First-principles data

Task: estimate the DFT (r2SCAN) result for Ga3PdBa (Cmcm).
Answer: calculated electronic band gap 0.00 eV

Q: What does hybrid DFT (HSE06) give for NbNa3O4 (C2)?
A: The calculated electronic band gap is 5.76 eV.

Q: What does hybrid DFT (HSE06) give for AlAgI4 (Cmcm)?
A: The calculated electronic band gap is 2.73 eV.

Q: What does G0W0 with spin-orbit coupling give for CsGeSiH (P3m1)?
A: The calculated electronic band gap is 2.12 eV.

Task: estimate the hybrid DFT (HSE06) result for perovskite-type TiAgO2F.
Answer: calculated electronic band gap 2.71 eV

Q: What does HSE06+D3 give for 4H-SnSe2?
A: The calculated electronic band gap is 0.91 eV.
Measurements on SnSe2 (P-3m1) find a band gap of 1.05 eV (approximate value).

Q: What does DFT (r2SCAN) give for SnBa2S3F2 (Pnma)?
A: The calculated electronic band gap is 2.79 eV.
Measurements on SnBa2S3F2 (orthorhombic) find a band gap of 3.21 eV (powder).

Task: estimate the hybrid DFT (HSE06) result for TcTlO4 (Pnma).
Answer: calculated electronic band gap 3.36 eV

Task: estimate the r2SCAN+rVV10 result for CuTe2 (C2/m).
Answer: calculated electronic band gap 0.00 eV
Experiment gives CuTe2 (Pa-3) a band gap of 0 eV (a metal, no gap).

Task: estimate the hybrid DFT (HSE06) result for Pa2BiSbO8 (I-4m2).
Answer: calculated electronic band gap 2.74 eV

Task: estimate the hybrid DFT (HSE06) result for In2ZnGeO6 (R3).
Answer: calculated electronic band gap 3.06 eV

Task: estimate the hybrid DFT (HSE06) result for ScTeCl (Pmmn).
Answer: calculated electronic band gap 1.12 eV

Task: estimate the G0W0 with spin-orbit coupling result for VTaO5 (Cc).
Answer: calculated electronic band gap 4.07 eV

Q: What does hybrid DFT (HSE06) give for PbSrF6 (R-3)?
A: The calculated electronic band gap is 5.06 eV.

Task: estimate the hybrid DFT (HSE06) result for BiI2Br (Immm).
Answer: calculated electronic band gap 1.71 eV

Task: estimate the DFT (r2SCAN) result for Ca4In2N (Cmmm).
Answer: calculated electronic band gap 0.00 eV

Q: What does r2SCAN+D4 give for ZrGe2F6 (C2/m)?
A: The calculated electronic band gap is 0.00 eV.

Task: estimate the hybrid DFT (HSE06) result for GaCl3 (C2/m).
Answer: calculated electronic band gap 5.64 eV

Task: estimate the hybrid DFT (HSE06) result for HgKBr (P4/nmm).
Answer: calculated electronic band gap 4.19 eV

Q: What does DFT (r2SCAN) give for Be3Pd2Ni (P4/mmm)?
A: The calculated electronic band gap is 0.00 eV.

Q: What does hybrid DFT (HSE06) give for GaBr3Cl6 (R-3)?
A: The calculated electronic band gap is 3.26 eV.

Q: What does DD-r2SCANH with spin-orbit coupling give for CuLaPbS3 (Cmcm)?
A: The calculated electronic band gap is 2.26 eV.
Measurements on CuLaPbS3 (orthorhombic) find a band gap of 1.5 eV (single crystal, approximate value).

Q: What does GW (G0W0@r2SCAN) give for Ba2SiAs4 (I-42d)?
A: The calculated electronic band gap is 1.38 eV.

Q: What does DD-r2SCANH with spin-orbit coupling give for BaLa2Te4 (P2/m)?
A: The calculated electronic band gap is 1.79 eV.

Task: estimate the hybrid DFT (HSE06) result for MoHgSr2O6 (C2/m).
Answer: calculated electronic band gap 2.43 eV

Q: What does G0W0 with spin-orbit coupling give for NaNbO2(OH)2 (Pc)?
A: The calculated electronic band gap is 5.85 eV.

Task: estimate the hybrid DFT (HSE06) result for Nb3O7F (Cmm2).
Answer: calculated electronic band gap 3.44 eV
Measurements on Nb3O7F (Cmmm) find a band gap of 3.39 eV (powder, UV-Vis diffuse reflectance).

Task: estimate the hybrid DFT (HSE06) result for AlTlF4 (I4/mcm).
Answer: calculated electronic band gap 5.46 eV

Task: estimate the DD-r2SCANH with spin-orbit coupling result for SnWO4 (Cc).
Answer: calculated electronic band gap 1.96 eV
Measurements on SnWO4 (β, P213) find an optical gap of 2.91 eV (powder, microcubes).

Task: estimate the hybrid DFT (HSE06) result for Na3AsO2S2 (Cm).
Answer: calculated electronic band gap 4.18 eV

Task: estimate the r2SCAN+rVV10 result for CsTlSO4 (P-3m1).
Answer: calculated electronic band gap 4.26 eV

Task: estimate the hybrid DFT (HSE06) result for NbAgS2 (P63mc).
Answer: calculated electronic band gap 0.33 eV